First-principles data

When α-quartz silicon dioxide (P3121, #152) (ε_biax = -2.4% in the (0001) plane) is calculated with DFT-PBEsol, the average volume per atom is 12.3 Å³ per atom. Experiment gives unstrained SiO2 (P3221) a volume of 12.54 Å³/atom (diffraction). We ran PBEsol0 on GeSi3 (P3m1, #156) (ε_biax = +2% in the (10-10) plane) and found that its calculated minimum vertical band gap is 2.037 eV. When Mg2GeZnO4 (P4mm, #99) is calculated with DFT-PBE, the D_calc is 4.349 g/cc, the average nearest-neighbor distance is 2.102 Å, the lattice constant a is 3.014 Å, the c-axis lattice parameter is 10.53 Å and the Ge-site bond length averaged over the 6 nearest neighbours is 2.361 Å. When SnGeSi6 (R3m, #160) (external pressure of 2 GPa) is calculated with DFT-PBE, the lowest Γ-point phonon frequency excluding acoustic modes (imaginary reported as negative) is 82.07 1/cm. We ran TPSS on a two-dimensional structure of tin(II) sulfide (remark: doubtful: the k-points may have missed a band edge, or a crossing of bands) and found that its calculated electronic band gap is 1.48 eV. When SiGe (Pmma, #51) (ε_biax = -3% in the (100) plane) is calculated with DFT-PBEsol, the lattice constant a is 3.993 Å, the b-axis length is 3.805 Å, the c-axis lattice parameter is 5.365 Å, the D_calc is 4.103 g/cc, the average nearest-neighbor distance is 2.351 Å and the shortest center-to-vertex distance in the Ge coordination polyhedron is 2.353 Å. When PbGeSi4N8 (F-43m, #216) is calculated with revPBE, the average electron effective mass is 0.19 m_e. We ran DFT (LDA) on B1 lanthanum phosphide (remark: doubtful) and found that its electronic DOS in a window of about ±0.2 eV centered on the Fermi energy is 0.100 states/eV per atom. When LaCoAl4 (Pmma, #51) is calculated with DFT-PBE, the average volume per atom is 18.2 Å³ per atom. As measured, LaCoAl4 (Pmma) has a volume of 18.40 Å³/atom (diffraction). We ran PBE+D3(BJ) on Ca5Ge3H (I4/mcm, #140) (shear strain of +2.25% between the [100] and [001] directions) and found that its energy relative to the unstrained structure is 1.247 meV/atom and its shear stress σs is 0.785 GPa. We ran rev-vdW-DF2 on boron phosphide (P63/mmc, #194) (-1% strain applied along the [1-100] axis) and found that its average volume per atom is 15.7 Å³ per atom. Experiment gives unstrained BP (F-43m) a volume of 11.77 Å³/atom (diffraction). We ran DFT-PBEsol on AsGaY2N4 (Pm, #6) and found that its average volume per atom is 15.1 Å³ per atom.